Simulation summary

MgLaNi2As2 (P-3m1), (11-20) face, 8.2 Å film by EV93 → electronic density of states near the Fermi level (within about 0.2 eV) 0.648 states/eV per atom
Nb5Al3 (I4/mcm), (101) face, 6.8 Å film by DFT (r2SCAN) → electronic density of states near the Fermi level (within about 0.2 eV) 0.823 states/eV per atom
wurtzite CdTe (P63mc), (10-10) surface, 15.8 Å film by r²SCAN+rVV10 → calculated direct gap Eg,dir 1.520 eV; vs measured: CdTe (P63mc): band gap = 1.47 eV (film, UV-Vis absorption)
KNaHg2Br6 (R-3) by DFT (r2SCAN) → lattice parameter along the a axis 7.163 Å, length of lattice vector c 23.92 Å, mass per unit volume 4.418 g/cm³, nearest-neighbor distance averaged over all atoms 2.876 Å, minimum atomic pair distance r_min 2.810 Å
Fe4Zn3 (I4/mmm) by BEEF-vdW → electronic density of states near the Fermi level (within about 0.2 eV) 0.780 states/eV per atom, spin polarization around the Fermi energy -13.12 %, max. atomic spin moment ms 2.211 Bohr magnetons
Ga2S2Se (I4_1md) by DFT (r2SCAN) → ΔEf -0.78 eV atom⁻¹
VCr3Fe5 (Imm2) by optB86b-vdW (remark: doubtful: it includes the strain energy of another functional's geometry) → ΔEf 0.08 eV atom⁻¹
Y4PdCu2Zn, (11-20) film, about 7 Å thick ({110} on the underlying cubic axes), with Li for the outermost Cu by DFT (PBEsol) → spin polarization around the Fermi energy 12.91 %, max. atomic spin moment ms 0.086 Bohr magnetons
Sc2Se (P6_3/mmc), S_Se, 1 in 8 by DFT (PBEsol) → electronic density of states near the Fermi level (within about 0.4 eV) 1.286 states/eV per atom
Li2SrAsH (Cmcm), neutral Vac_Sr, 40-atom cell by DFT (LDA) (remark: doubtful) → net spin magnetization integrated over the cell 0.096 Bohr magnetons
florenskyite (TiFeP), (001) face, 6.7 Å film by DFT (PBEsol) → nearest-neighbor distance averaged over all atoms 2.321 Å, extent of the slab's atomic coordinates along the surface normal 5.541 Å, minimum atomic pair distance r_min 2.229 Å
TiNi3Zn2 (P-3m1) by MS1 → electronic density of states near the Fermi level (within about 0.4 eV) 0.663 states/eV per atom
NiCuAl (Cmcm) by DFT (LDA) → mean atomic volume 11.3 A^3/atom
CsCuSe4 (P2_12_12_1), neutral Vac_Cu, 48-atom cell, from the pure elements by DFT (PBEsol) → E_f 1.10 eV
Sc4As3S (Cmmm), neutral As_i, 32-atom cell by OFR2 → electronic density of states near the Fermi level (within about 0.4 eV) 0.251 states/eV per atom
La2RuSi (R3m), (11-20) face, 6.3 Å film by hybrid DFT (HSE06) (remark: doubtful: it includes the strain energy of another functional's geometry) → surface energy σ 0.94 J/m^2